We ran r2SCAN on SrSnS3 (space group Cmcm) and found that its unit cell dimension a is 3.822 Å, its lattice parameter b is 12.69 Å, its c-axis lattice parameter is 9.529 Å, its density is 4.347 g/cm3 and its mean nearest-neighbour (NN) spacing is 2.652 Å.

When double perovskite Ba$_{2}$MnMoO$_{6}$ is calculated with r2SCAN, the unit cell dimension a is 8.187 Å, the density is 6.313 g/cm3 and the mean nearest-neighbour (NN) spacing is 2.147 Å. In experiments on it, a = 8.163 Å (1.5 K, high-resolution neutron powder diffraction).

When triclinic C$_{26}$H$_{12}$S$_{8}$ (space group #2) (at p = 2 GPa) is calculated with rVV10, the unit cell dimension a is 5.833 Å, the lattice parameter b is 12.85 Å, the c-axis lattice parameter is 14.88 Å, the density is 1.848 g/cm3, the mean nearest-neighbour (NN) spacing is 1.292 Å and the shortest bond length from S to its first coordination sphere is 1.716 Å. Experimentally, C26H12S8 (P-1) has a = 6.033, b = 13.627, c = 15.26 Å (single crystal, 113 K, single-crystal X-ray diffraction, on the paper's own axes).

When Sn5Se6 (space group R-3m) (+2% biaxial strain in the (0001) plane) is calculated with r2SCAN+rVV10, the unit cell dimension a is 4.190 Å, the c-axis lattice parameter is 58.65 Å, the density is 5.962 g/cm3, the mean nearest-neighbour (NN) spacing is 2.850 Å, the shortest bond length from Sn to its first coordination sphere is 2.786 Å and the d$_{max}$ from Sn to its first coordination shell is 3.181 Å.

When tetragonal intermetallic CaTiIrAl (space group #129) ((110) plane strained biaxially by -0.5%) is calculated with r2SCAN, the unit cell dimension a is 4.626 Å, the c-axis lattice parameter is 6.441 Å, the density is 7.402 g/cm3, the mean nearest-neighbour (NN) spacing is 2.746 Å, the shortest bond length from Ti to its first coordination sphere is 2.716 Å and the d$_{max}$ from Ti to its first coordination shell is 2.862 Å.

When monoclinic In$_{2}$Al$_{2}$Ga$_{2}$Te$_{5}$Se (space group #8) (under uniaxial strain of +4.5% in the [010] direction) is calculated with HSE06+D3, the unit cell dimension a is 17.49 Å, the lattice parameter b is 4.291 Å, the c-axis lattice parameter is 10.73 Å, the density is 4.861 g/cm3, the mean nearest-neighbour (NN) spacing is 2.614 Å and the shortest bond length from Ga to its first coordination sphere is 2.423 Å.

When cubic intermetallic TiNbCo$_{6}$ (space group #225) is calculated with r2SCAN, the unit cell dimension a is 7.145 Å, the density is 9.002 g/cm3 and the mean nearest-neighbour (NN) spacing is 2.526 Å.

We ran r2SCAN+rVV10 on Si2C3 (space group Imm2) (at 3 GPa) and found that its unit cell dimension a is 2.719 Å, its lattice parameter b is 2.725 Å, its c-axis lattice parameter is 27.03 Å, its density is 3.058 g/cm3, its mean nearest-neighbour (NN) spacing is 1.774 Å and its shortest bond length from C to its first coordination sphere is 1.602 Å.

We ran r2SCAN on rhombohedral titanium gallium carbide (Ti$_{2}$GaC) (space group #160) and found that its unit cell dimension a is 3.059 Å, its c-axis lattice parameter is 20.19 Å, its density is 5.404 g/cm3 and its mean nearest-neighbour (NN) spacing is 2.284 Å.

When triclinic C$_{4}$H$_{20}$Cl$_{6}$Ir$_{2}$O$_{6}$ (space group #2) ((001) plane strained biaxially by +0.8%) is calculated with r2SCAN+D3(BJ), the unit cell dimension a is 7.156 Å, the lattice parameter b is 7.442 Å, the c-axis lattice parameter is 8.484 Å, the density is 3.015 g/cm3, the mean nearest-neighbour (NN) spacing is 1.289 Å and the shortest bond length from H to its first coordination sphere is 0.978 Å. Measurements on C4H20Cl6Ir2O6 (P-1) find a = 7.144, b = 7.488, c = 8.636 Å (single crystal, 100 K, single-crystal X-ray diffraction, on the paper's own axes).

When orthorhombic intermetallic MoRu$_{5}$ (space group #65) (at p = 3 GPa) is calculated with r2SCAN, the unit cell dimension a is 3.800 Å, the lattice parameter b is 11.48 Å, the c-axis lattice parameter is 3.798 Å, the density is 12.05 g/cm3, the mean nearest-neighbour (NN) spacing is 2.668 Å and the shortest bond length from Ru to its first coordination sphere is 2.656 Å.

We ran r2SCAN on rhombohedral Ga$_{4}$B$_{3}$As$_{7}$ (space group #160) and found that its unit cell dimension a is 3.746 Å, its c-axis lattice parameter is 65.08 Å, its density is 5.266 g/cm3 and its mean nearest-neighbour (NN) spacing is 2.214 Å.

We ran HSE06 on matlockite-type CaFCl ((001) plane strained biaxially by -1.2%) and found that its unit cell dimension a is 3.837 Å, its c-axis lattice parameter is 7.091 Å, its density is 3.007 g/cm3, its mean nearest-neighbour (NN) spacing is 2.543 Å, its shortest bond length from Cl to its first coordination sphere is 2.942 Å and its d$_{max}$ from Cl to its first coordination shell is 3.446 Å. As measured, unstrained CaFCl (PbFCl type, P4/nmm) has a = 3.894, c = 6.818 Å (single crystal, X-ray diffraction).

We ran HSE06+D3 on monoclinic C$_{4}$H$_{4}$FN$_{3}$O (space group #14) (at p = 2 GPa) and found that its unit cell dimension a is 3.768 Å, its lattice parameter b is 9.328 Å, its c-axis lattice parameter is 13.06 Å, its density is 1.927 g/cm3, its mean nearest-neighbour (NN) spacing is 1.164 Å and its shortest bond length from C to its first coordination sphere is 1.078 Å. In experiments on C4H4FN3O (P21/c), a = 4.063 Å (single crystal, 150 K, single-crystal X-ray diffraction, on the paper's own axes).

We ran HSE06 on triclinic Bi$_{2}$SO$_{5}$ (space group #1) (at p = 7.5 GPa) and found that its unit cell dimension a is 4.041 Å, its lattice parameter b is 4.041 Å, its c-axis lattice parameter is 6.799 Å, its density is 8.501 g/cm3, its mean nearest-neighbour (NN) spacing is 1.852 Å and its shortest bond length from S to its first coordination sphere is 1.500 Å.

When monoclinic Ba$_{2}$SnO$_{2}$S$_{2}$ (space group #11) is calculated with r2SCAN, the unit cell dimension a is 6.882 Å, the lattice parameter b is 6.302 Å, the c-axis lattice parameter is 7.991 Å, the density is 4.903 g/cm3, the mean nearest-neighbour (NN) spacing is 2.303 Å and the lattice parameter β (conventional cell) is 106.9 degrees.

When monoclinic intermetallic Ni$_{3}$Cu$_{2}$Al (space group #12) is calculated with r2SCAN, the unit cell dimension a is 6.840 Å, the lattice parameter b is 3.999 Å, the c-axis lattice parameter is 4.872 Å, the density is 8.230 g/cm3, the mean nearest-neighbour (NN) spacing is 2.426 Å and the lattice parameter β (conventional cell) is 91.03 degrees.

We ran PBEsol on tetragonal intermetallic MgPt$_{6}$Ga (space group #123) and found that its unit cell dimension a is 3.901 Å, its c-axis lattice parameter is 7.796 Å, its density is 17.70 g/cm3 and its mean nearest-neighbour (NN) spacing is 2.746 Å.

We ran r2SCAN on D019 MoIr$_{3}$ ((0001) plane strained biaxially by -1.5%) and found that its unit cell dimension a is 5.430 Å, its c-axis lattice parameter is 4.437 Å, its density is 19.72 g/cm3, its mean nearest-neighbour (NN) spacing is 2.711 Å, its shortest bond length from Mo to its first coordination sphere is 2.715 Å and its d$_{max}$ from Mo to its first coordination shell is 2.718 Å. When unstrained MoIr3 (P63/mmc) is measured, a = 5.487, c = 4.385 Å (diffraction).

When PtN2O2 (space group R-3m) (-2.4% uniaxial strain along [1-100]) is calculated with r2SCAN+D3(BJ), the unit cell dimension a is 3.094 Å, the density is 6.360 g/cm3, the mean nearest-neighbour (NN) spacing is 1.657 Å, the shortest bond length from Pt to its first coordination sphere is 2.024 Å, the d$_{max}$ from Pt to its first coordination shell is 2.037 Å and the average transverse strain is 0.783 %.

We ran r2SCAN on orthorhombic vanadium oxide (V$_{4}$O$_{9}$) (space group #62) (under uniaxial strain of +0.5% in the [010] direction) and found that its unit cell dimension a is 17.43 Å, its lattice parameter b is 3.639 Å, its c-axis lattice parameter is 9.479 Å, its density is 3.842 g/cm3, its mean nearest-neighbour (NN) spacing is 1.737 Å and its shortest bond length from O to its first coordination sphere is 1.642 Å. When V4O9 (Pnma) is measured, a = 17.926, b = 3.631, c = 9.396 Å (diffraction, on the paper's own axes). When unstrained V4O9 (orthorhombic, Pnma) is measured, the density is 3.77 g/cm³ (X-ray density).

When SnGe3Si10 (space group R3m) is calculated with r2SCAN, the unit cell dimension a is 3.927 Å, the c-axis lattice parameter is 67.70 Å, the density is 3.402 g/cm3 and the mean nearest-neighbour (NN) spacing is 2.387 Å.

We ran PBEsol on orthorhombic nickel(II) molybdate (space group #63) (spin-parallel state) and found that its unit cell dimension a is 5.638 Å, its lattice parameter b is 8.492 Å, its c-axis lattice parameter is 6.142 Å, its density is 4.939 g/cm3 and its mean nearest-neighbour (NN) spacing is 1.807 Å.

We ran PBEsol on TiRuO3 (space group R-3m) and found that its unit cell dimension a is 4.757 Å, its c-axis lattice parameter is 8.090 Å, its density is 6.187 g/cm3 and its mean nearest-neighbour (NN) spacing is 2.015 Å.

We ran PBEsol on Fe2IrRh3Pt3 (space group Cm) (+1% biaxial strain in the (010) plane) (remark: not the ground state) and found that its unit cell dimension a is 8.525 Å, its lattice parameter b is 3.778 Å, its c-axis lattice parameter is 8.116 Å, its density is 16.00 g/cm3, its mean nearest-neighbour (NN) spacing is 2.663 Å and its shortest bond length from Rh to its first coordination sphere is 2.649 Å.

When monoclinic gold trichloride (space group #14) is calculated with r2SCAN+D3(BJ), the unit cell dimension a is 6.458 Å, the c-axis lattice parameter is 6.328 Å, the density is 4.864 g/cm3, the mean nearest-neighbour (NN) spacing is 2.283 Å, the lattice parameter β (conventional cell) is 112.6 degrees and the shortest bond length from Cl to its first coordination sphere is 2.258 Å. Experimentally, AuCl3 (P21/c) has a = 6.57, b = 11.04, c = 6.44 Å (X-ray cell quoted from Acta Cryst. 11, on the paper's own axes) and a density of 4.67 g/cm³.

We ran rVV10 on triclinic C$_{5}$H$_{5}$NTe$_{3}$ (space group #2) and found that its unit cell dimension a is 4.515 Å, its lattice parameter b is 7.243 Å, its c-axis lattice parameter is 13.60 Å, its density is 3.624 g/cm3, its mean nearest-neighbour (NN) spacing is 1.408 Å and its shortest bond length from N to its first coordination sphere is 1.360 Å.

We ran PBEsol on orthorhombic intermetallic Fe$_{3}$Co$_{2}$Pt$_{6}$Ni (space group #38) and found that its unit cell dimension a is 2.678 Å, its lattice parameter b is 5.367 Å, its c-axis lattice parameter is 21.98 Å, its density is 15.92 g/cm3, its mean nearest-neighbour (NN) spacing is 2.623 Å and its shortest bond length from Ni to its first coordination sphere is 2.628 Å.

When orthorhombic intermetallic Au$_{4}$Ag$_{3}$ (space group #71) is calculated with r2SCAN, the unit cell dimension a is 2.879 Å, the lattice parameter b is 4.156 Å, the c-axis lattice parameter is 20.36 Å, the density is 15.15 g/cm3 and the mean nearest-neighbour (NN) spacing is 2.879 Å.

We ran r2SCAN on orthorhombic intermetallic Mn$_{3}$NiAl$_{4}$ (space group #47) and found that its unit cell dimension a is 3.069 Å, its lattice parameter b is 4.150 Å, its c-axis lattice parameter is 8.336 Å, its density is 5.184 g/cm3 and its mean nearest-neighbour (NN) spacing is 2.547 Å.

We ran r2SCAN on tetragonal palladium lead phosphide (Pd$_{7}$PbP$_{2}$) (space group #139) and found that its unit cell dimension a is 4.000 Å, its c-axis lattice parameter is 19.93 Å, its density is 10.56 g/cm3, its mean nearest-neighbour (NN) spacing is 2.499 Å, its shortest bond length from Pb to its first coordination sphere is 2.829 Å and its d$_{max}$ from Pb to its first coordination shell is 2.959 Å.

We ran PBEsol on hexagonal thulium copper germanide (TmCuGe) (space group #186) (under uniaxial strain of -2.4% in the [11$\bar{2}$0] direction) and found that its unit cell dimension a is 4.170 Å, its c-axis lattice parameter is 7.373 Å, its density is 9.255 g/cm3, its mean nearest-neighbour (NN) spacing is 2.576 Å, its shortest bond length from Cu to its first coordination sphere is 2.389 Å and its d$_{max}$ from Cu to its first coordination shell is 2.411 Å.